Simulation summary

crystal  symmetry  system  experiment  functional  result
Ga2 Li1 Pt1  Fm-3m, #225  point defect Zn(Ga), 1 in 16  -  GGA-PBEsol  ΔE_sub 0.15 eV
Si2 Ta1 Ti1  -  slab model of the (010) surface, about 10 Å thick (on the ordered crystal's own axes), with Hf for the outermost Ta  -  DFT-LDA  electronic density of states at the Fermi level N(EF) 0.705 states/eV per atom
orthorhombic CaCl2  Pnnm, #58  (010) face, 9.6 Å film  -  r²SCAN  ⟨dNN⟩ 2.696 Å; geometric slab thickness excluding atomic radii 8.953 Å; minimum interatomic distance 2.658 Å
Al3 As6 Ga2 In1  P1, #1  -  -  HSE06+D3(BJ)  computed bandgap 1.93 eV
TiVC2  P4/mmm  -  -  PET-OMAD-S (machine-learned potential)  lowest optical-branch frequency at the BZ center (negative for an imaginary mode) 278.8 cm^-1
fcc Ru  -  (111) face, 6.6 Å film  -  WC  electronic DOS in a window of about ±0.2 eV centered on the Fermi energy 0.996 states/eV per atom
beta-TaNO  -  -  -  GGA-PBE  ΔEf -1.89 eV atom⁻¹
D022 VPt3  -  (100) face, 7.7 Å film  -  r²SCAN  electronic DOS in a window of about ±0.2 eV centered on the Fermi energy 0.910 states/eV per atom; spin polarization P close to the Fermi level 34.73 %; maximum spin magnetic moment on a single atom 1.645 Bohr magnetons
Ag2 Cu1 Mo2  I4mm, #107  neutral point defect Ag(Cu), 25-atom cell, from the pure elements  -  r²SCAN  ΔEf 0.57 eV
Mg2CdZn3S6  P3m1  neutral S vacancy (site 6 of 6), 36-atom cell  -  GGA-PBE  mean outward displacement of first-shell atoms from the defect site -0.046 Å; largest displacement magnitude among host-lattice atoms 0.752 Å
TiGeSi  C2/c  (010) surface, 8.4 Å film  -  PET-OMat-S (machine-learned potential)  surface energy per unit area 1.37 J/m^2
stishovite (SiO2)  P42/mnm  -  optical gap = 8.75 eV (single crystal, 290 K, optical absorption threshold)  HSE06@PBE  computed bandgap 7.16 eV
Se4 Ti1 W1  Pmma, #51  -  -  PBE+D3(BJ)  volume per atom 20.3 Å^3/atom
W2MoS5Te  Cm  -  -  r2SCAN+D3(BJ)  computed largest spacing between adjacent energy levels near the Fermi level 1.124 eV; computed HOMO-LUMO gap 1.124 eV
La1 Ni2 P2  I4/mmm, #139  -  a = 4.014, c = 9.647 Å (room-temperature powder XRD)  GGA-PBE  lattice parameter along the a axis 4.010 Å; length of lattice vector c 9.652 Å
Hf1 Nb1 O8 Ti1 Zr1  Pmmm, #47  -  -  MACE-MPA-0 (machine-learned potential)  volume per atom 12.3 Å^3/atom